Formula & Case & measured & Functional & Average volume per atom [Å³ per atom] \\
\hline
delta-TiN & +1% equibiaxial strain in (001) & unstrained TiN (Fm-3m): volume = 9.49 Å³/atom (diffraction) & DFT (LDA) & 9.3 \\